DFT results

DFT-r2SCAN predicts that CrFeAs [P-62m] has a largest atomic moment of 3.45 μB, a magnetisation of 0.31 T, a size of the spin polarisation at Fermi level of 60 % and a lead of parallel spins over the best other order of -109 meV per magnetic atom. Experimentally, CrFeAs (P-62m) has an ordered moment of 1.38 μB (single crystal, for Cr, 2.5 K, single-crystal neutron diffraction).
DFT-r2SCAN predicts that NaGd4S5 [I4/m] has a largest atomic moment of 7.02 μB, a magnetisation of 0.00 T, a size of the spin polarisation at Fermi level of 0.00 % and a lead of parallel spins over the best other order of -35 meV per magnetic atom.
r²SCAN+rVV10 gives Ca4NH5 [P-3m1] a shear modulus of 12 GPa and a Young's modulus of 34 GPa.
derived from the RPA on formation and cohesion (on r²SCAN's orbitals) predicts that scheelite-type YVO4 [I41/a] has a formation energy per O atom by the RPA of -4.73 eV.